First-principles data

As incorporated on the Si sublattice (next to 1 Ge and 3 Si) in GeSi$_{2}$ [P-3m1] (-1.2% (0001) biaxial strain ({111} of the parent cubic lattice), 1 out of 36 replaced) was studied in DFT (PBE), where its calculated HOMO-LUMO gap equals 0.000 eV.
Within SCAN, Sn incorporated on the Cr sublattice (site 1 of 2) in ordered Ge$_{0.5}$Si$_{0.5}$CrTe$_{3}$ [R3] (sublattice concentration 1/6) (remark: doubtful: the moment doesn't fit the electron count, so bands are partly filled on this k-mesh) is found to have a total spin moment per cell of 14.79 Bohr magnetons and a maximum site-projected spin moment of 3.320 Bohr magnetons.
SrMgHfTiO$_{6}$ [Pmm2] was studied in SevenNet-l3i5 (machine-learned potential), where its bulk modulus B$_{0}$ equals 87 GPa.
Pt$_{6}$NiPdSi$_{8}$ [Pm] was studied in DFT (PBEsol), where its calculated VBM–CBM gap equals 0.00 eV.
Within HSE06@PBE, a (10-10)-oriented surface of hexagonal GaP (10.1-Å-thick slab) is found to have an ionization potential of 5.70 eV. In the lab, GaP (F-43m) shows an ionisation energy of 5.86 eV.
V$_{13}$Ni$_{3}$ [P4/mmm] was studied in DFT (PBE), where its electronic DOS in a window of about ±0.4 eV centered on the Fermi energy equals 1.218 states/eV per atom.
1T-SnS$_{2}$ was studied in r²SCAN+D3(BJ), where its a equals 3.659 Å, its cell parameter along the c axis equals 5.955 Å, its density equals 4.397 g/cm³, its average distance from each atom to its closest neighbor equals 2.569 Å and its average distance between Sn and its 6 nearest neighbours equals 2.569 Å. Experiment gives it a = 3.646, c = 5.893 Å (trigonal layered, single crystal, single-crystal XRD) and a density of 4.46 g/cm³ (berndtite (beta)).
NbAlN$_{2}$ [P-3m1] (biaxially strained by +2.4% in the ordered crystal's own (0001) plane) was studied in r²SCAN+D3(BJ)-ATM+SOC, where its electronic DOS in a window of about ±0.4 eV centered on the Fermi energy equals 0.268 states/eV per atom.
ordered Hf$_{0.5}$Ti$_{0.5}$Si [P2$_{1}$/m] was studied in DFT (PBE), where its electronic DOS in a window of about ±0.2 eV centered on the Fermi energy equals 0.288 states/eV per atom.
Ga$_{3}$PAsSb [Cm] was studied in DFT (PBEsol) (remark: doubtful: it includes the strain energy of another functional's geometry), where its E$_{f}$ equals -0.22 eV atom⁻¹.
Within PW91, ordered Sn$_{0.5}$Ge$_{0.5}$ [R-3m] (remark: doubtful: it includes the strain energy of another functional's geometry) is found to have an E$_{f}$ of 0.04 eV atom⁻¹.
TaRu$_{2}$Al [P4/mmm] was studied in PET-MAD-S 1.6 (machine-learned potential) (remark: without LO-TO splitting), where its ω$_{max}$(Γ) equals 353 cm-1.
Within hybrid DFT (HSE06), rock-salt PbSe [Fm-3m] is found to have a calculated minimum vertical band gap of 0.912 eV. In experiments on it, the smallest direct gap is 0.29 eV (rocksalt, 300 K, direct).
B incorporated on the Si sublattice (site 2 of 3) in wollastonite (CaSiO$_{3}$) [P-1] (sublattice concentration 1/6) was studied in DFT (PBEsol), where its total spin moment per cell equals 1 Bohr magnetons and its maximum site-projected spin moment equals 0.416 Bohr magnetons.
A neutral As monovacancy in ordered AlAs$_{0.5}$P$_{0.5}$ [P-4m2] (32-atom supercell, referenced to the pure elements) was studied in DFT (PBE), where its defect formation enthalpy ΔH$_{f}$ equals 3.76 eV.
Within HSE06@PBE, alpha-AgGaO$_{2}$ [R-3m] is found to have a calculated VBM–CBM gap of 1.88 eV. As measured, AgGaO2 (R-3m) has a band gap of 2.38 eV (α, delafossite).